With AM05, we obtain for orthorhombic barium zinc fluoride (Cmc21, No. 36) an isotropic shear modulus of 23.7 GPa, an isotropic Young's modulus of 62.7 GPa, an isotropic Poisson's ratio of 0.323, an elastic constant C11 of 128 GPa, an elastic constant C12 of 42.7 GPa and an elastic constant C13 of 63.5 GPa.
With PBE0, we obtain for fcc Ca (Fm-3m) an isotropic shear modulus of 11.4 GPa, an isotropic Young's modulus of 28.1 GPa, an isotropic Poisson's ratio of 0.230, an elastic constant C11 of 24.4 GPa, an elastic constant C12 of 13.8 GPa and an elastic constant C13 of 13.8 GPa. When it is measured, the shear modulus is 7.9 GPa (α (A1), 298 K), the Young's modulus is 19.6 GPa (α (fcc)), the Poisson's ratio is 0.305, the C11 is 22.8 GPa (single crystal) and the C12 is 18.2 GPa.
Calculations on Cs2AgBiCl6 double perovskite (Fm-3m) with MS2 yield an isotropic shear modulus of 9.66 GPa, an isotropic Young's modulus of 25.9 GPa, an isotropic Poisson's ratio of 0.342, an elastic constant C11 of 43.4 GPa, an elastic constant C12 of 19.3 GPa and an elastic constant C13 of 19.3 GPa. Experimentally, it has a C11 of 42.8 GPa (single crystal, 293 K, Brillouin light scattering) and a C12 of 21.2 GPa (single crystal, 293 K, Brillouin light scattering).
With PBE+D3, we obtain for sodium β-alumina (NaAl11O17) an isotropic shear modulus of 68.4 GPa, an isotropic Young's modulus of 179 GPa, an isotropic Poisson's ratio of 0.307, an elastic constant C11 of 322 GPa, an elastic constant C12 of 126 GPa and an elastic constant C13 of 65.5 GPa. In the lab, it shows a Young's modulus of 210 GPa (beta alumina, ceramic, nominal composition), a Poisson's ratio of 0.25 (beta alumina, ceramic, nominal composition), a C11 of 351 GPa (beta alumina, single crystal, optical interferometry) and a C12 of 143 GPa (beta alumina, single crystal, inelastic neutron scattering).
Calculations on cubic cesium lead chloride with MS2 yield an isotropic shear modulus of 10.4 GPa, an isotropic Young's modulus of 27.4 GPa, an isotropic Poisson's ratio of 0.317, an elastic constant C11 of 57.4 GPa, an elastic constant C12 of 8.7 GPa and an elastic constant C13 of 8.7 GPa. Experimentally, it has a shear modulus of 5.67 GPa (cubic perovskite, 323 K, Hill average of single-crystal constants, pulse ultrasonic elastic constants) and a Poisson's ratio of 0.373 (cubic perovskite, 323 K, Hill average of single-crystal constants, pulse ultrasonic elastic constants).
Calculations on AlB2-type CrB2 (P6/mmm) with r²SCAN+rVV10 yield an isotropic shear modulus of 202 GPa, an isotropic Young's modulus of 469 GPa, an isotropic Poisson's ratio of 0.163, an elastic constant C11 of 625 GPa, an elastic constant C12 of 92.3 GPa and an elastic constant C13 of 72.2 GPa. Experimentally, it has a shear modulus of 175 GPa (single crystal, 300 K, rectangular parallelepiped resonance), a Young's modulus of 540 GPa, a Poisson's ratio of 0.207 (300 K, Hill average of measured elastic constants), a C11 of 583.7 GPa (single crystal, 300 K, rectangular parallelepiped resonance), a C12 of 117.3 GPa (single crystal, 300 K, rectangular parallelepiped resonance) and a C13 of 119.7 GPa (single crystal, 300 K, rectangular parallelepiped resonance).
Calculations on Ca3Cr2Si3O12 garnet with HSE06+D3 yield an isotropic shear modulus of 99.8 GPa, an isotropic Young's modulus of 250 GPa, an isotropic Poisson's ratio of 0.253, an elastic constant C11 of 325 GPa, an elastic constant C12 of 90.1 GPa and an elastic constant C13 of 90.1 GPa. Experimentally, it has a shear modulus of 92 GPa (uvarovite, garnet, single crystal, 298 K), a C11 of 304 GPa (uvarovite, garnet, single crystal, 298 K) and a C12 of 91 GPa (uvarovite, garnet, single crystal, 298 K).
With MS2, we obtain for zincochromite (zinc chromite) an isotropic shear modulus of 73.5 GPa, an isotropic Young's modulus of 196 GPa, an isotropic Poisson's ratio of 0.337, an elastic constant C11 of 276 GPa, an elastic constant C12 of 163 GPa and an elastic constant C13 of 163 GPa.
Calculations on cubic tantalum (Im-3m, No. 229) with optB86b-vdW yield an isotropic shear modulus of 64.6 GPa, an isotropic Young's modulus of 175 GPa, an isotropic Poisson's ratio of 0.358, an elastic constant C11 of 277 GPa, an elastic constant C12 of 169 GPa and an elastic constant C13 of 169 GPa. As measured, it has a shear modulus of 68.65 GPa, a Young's modulus of 186.2 GPa (bcc), a Poisson's ratio of 0.35 (bcc, soft annealed), a C11 of 267 GPa (bcc) and a C12 of 157.4 GPa (single crystal, 300 K).
Calculations on CeAl2 (Fd-3m) with GGA-PBE yield an isotropic shear modulus of 49.6 GPa, an isotropic Young's modulus of 121 GPa, an isotropic Poisson's ratio of 0.221, an elastic constant C11 of 155 GPa, an elastic constant C12 of 30.9 GPa and an elastic constant C13 of 30.9 GPa. Measurements on it find a Poisson's ratio of 0.168.
Calculations on cubic BTO with revPBE yield an isotropic shear modulus of 101 GPa, an isotropic Young's modulus of 248 GPa, an isotropic Poisson's ratio of 0.230, an elastic constant C11 of 262 GPa, an elastic constant C12 of 97.7 GPa and an elastic constant C13 of 97.7 GPa. In experiments on BaTiO3 (Pm-3m), the Young's modulus is 120 GPa (cubic, ceramic, above Tc), the C11 is 214 GPa (cubic) and the C12 is 140 GPa (cubic). In experiments on BaTiO3 (tetragonal, P4mm), the shear modulus is 67 GPa (polycrystal, 293 K) and the Poisson's ratio is 0.332 (293 K, polycrystal average from single-crystal data).
With revPBE, we obtain for ceria (CeO2) (Fm-3m) an isotropic shear modulus of 64.6 GPa, an isotropic Young's modulus of 171 GPa, an isotropic Poisson's ratio of 0.326, an elastic constant C11 of 319 GPa, an elastic constant C12 of 86.4 GPa and an elastic constant C13 of 86.4 GPa. When it is measured, the shear modulus is 82.7 GPa (cubic fluorite, ceramic, ultrasonic shear sound speed and XRD density), the Young's modulus is 215 GPa (polycrystal, nanoindentation), the Poisson's ratio is 0.311 (cubic), the C11 is 403 GPa (Brillouin scattering) and the C12 is 105 GPa (fluorite, single crystal, 298 K).
Calculations on hexagonal La2O3 (P-3m1) with SCAN yield an isotropic shear modulus of 42.9 GPa, an isotropic Young's modulus of 115 GPa, an isotropic Poisson's ratio of 0.344, an elastic constant C11 of 214 GPa, an elastic constant C12 of 126 GPa and an elastic constant C13 of 86.5 GPa.
With BLYP, we obtain for orthorhombic Mg10Si3O14(OH)4 (Pnn2, No. 34) an isotropic shear modulus of 83.3 GPa, an isotropic Young's modulus of 206 GPa, an isotropic Poisson's ratio of 0.238, an elastic constant C11 of 242 GPa, an elastic constant C12 of 55.0 GPa and an elastic constant C13 of 86.9 GPa. Measurements on Mg10Si3O14(OH)4 (superhydrous B, Pnnm) find a shear modulus of 96.99 GPa (Hill average of single-crystal elastic constants) and a Poisson's ratio of 0.24 (Hill average of single-crystal elastic constants).
Calculations on 2H-molybdenum diselenide with OFR2 yield an isotropic shear modulus of 29.0 GPa, an isotropic Young's modulus of 70.1 GPa, an isotropic Poisson's ratio of 0.208, an elastic constant C11 of 177 GPa, an elastic constant C12 of 43.3 GPa and an elastic constant C13 of 7.3 GPa. When it is measured, the C11 is 191 GPa (single crystal, micro-Brillouin light scattering) and the C12 is 49 GPa (single crystal, micro-Brillouin light scattering).
With PBE+D3, we obtain for huntite-type gadolinium iron borate (remark: D3 may have made this false) an isotropic shear modulus of 48.4 GPa, an isotropic Young's modulus of 132 GPa, an isotropic Poisson's ratio of 0.363, an elastic constant C11 of 293 GPa, an elastic constant C12 of 172 GPa and an elastic constant C13 of 98.2 GPa.
With rVV10, we obtain for α-bismuth an isotropic shear modulus of 14.6 GPa, an isotropic Young's modulus of 38.1 GPa, an isotropic Poisson's ratio of 0.309, an elastic constant C11 of 70.3 GPa, an elastic constant C12 of 23.3 GPa and an elastic constant C13 of 23.0 GPa. When Bi (R-3m) is measured, the shear modulus is 12.4 GPa (rhombohedral), the Young's modulus is 32 GPa (in tension), the Poisson's ratio is 0.33 (polycrystal, 295 K), the C11 is 63.4 GPa (α-As type), the C12 is 24.5 GPa (α-As type) and the C13 is 24.5 GPa (trigonal, single crystal, 293 K, ultrasonic).
Calculations on chalcopyrite copper gallium sulfide with MS2 yield an isotropic shear modulus of 36.9 GPa, an isotropic Young's modulus of 96.6 GPa, an isotropic Poisson's ratio of 0.309, an elastic constant C11 of 114 GPa, an elastic constant C12 of 68.3 GPa and an elastic constant C13 of 69.4 GPa.
Calculations on EuB6 (Pm-3m) with LAK yield an isotropic shear modulus of 116 GPa, an isotropic Young's modulus of 279 GPa, an isotropic Poisson's ratio of 0.201, an elastic constant C11 of 449 GPa, an elastic constant C12 of 8.2 GPa and an elastic constant C13 of 8.2 GPa. Experimentally, EuB6 (Pm-3m) has a C11 of 415 GPa (single crystal, 200 K, ultrasonic) and a C12 of 42 GPa (single crystal, 200 K, ultrasonic).
With AM05, we obtain for mcconnellite (cuprous chromite) an isotropic shear modulus of 49.5 GPa, an isotropic Young's modulus of 134 GPa, an isotropic Poisson's ratio of 0.354, an elastic constant C11 of 179 GPa, an elastic constant C12 of 74.9 GPa and an elastic constant C13 of 157 GPa. In experiments on it, the C11 is 242 GPa (experimental value quoted from Aktas et al.).
With revPBE+D3, we obtain for cubic La3S4 (I-43d, No. 220) an isotropic shear modulus of 37.7 GPa, an isotropic Young's modulus of 98.1 GPa, an isotropic Poisson's ratio of 0.303, an elastic constant C11 of 137 GPa, an elastic constant C12 of 55.7 GPa and an elastic constant C13 of 55.7 GPa.
With LAK, we obtain for AlB2-type zirconium diboride an isotropic shear modulus of 242 GPa, an isotropic Young's modulus of 543 GPa, an isotropic Poisson's ratio of 0.124, an elastic constant C11 of 581 GPa, an elastic constant C12 of 50.7 GPa and an elastic constant C13 of 116 GPa. In experiments on it, the shear modulus is 220 GPa (ceramic, >95% dense), the Young's modulus is 490 GPa (hexagonal, 293 K), the Poisson's ratio is 0.14 (298 K), the C11 is 567.8 GPa (single crystal, 300 K), the C12 is 56.9 GPa (single crystal, 300 K) and the C13 is 121 GPa (hexagonal).
With PBE+D3, we obtain for orthorhombic CuSe3Br (Pmna, No. 53) an isotropic shear modulus of 13.9 GPa, an isotropic Young's modulus of 34.9 GPa, an isotropic Poisson's ratio of 0.259, an elastic constant C11 of 74.7 GPa, an elastic constant C12 of 11.4 GPa and an elastic constant C13 of 23.6 GPa.
With HSE, we obtain for B1 lithium fluoride an isotropic shear modulus of 52.3 GPa, an isotropic Young's modulus of 127 GPa, an isotropic Poisson's ratio of 0.214, an elastic constant C11 of 123 GPa, an elastic constant C12 of 49.4 GPa and an elastic constant C13 of 49.4 GPa. Experimentally, LiF (Fm-3m) has a shear modulus of 45.8 GPa (single crystal, geometric mean [C44(C11-C12)/2]^1/2 from single-crystal stiffnesses), a Young's modulus of 91 GPa, a Poisson's ratio of 0.215 (298 K, adiabatic, Hill average of single-crystal elastic constants, ultrasonic), a C11 of 112 GPa (rocksalt) and a C12 of 47.7 GPa (NaCl structure).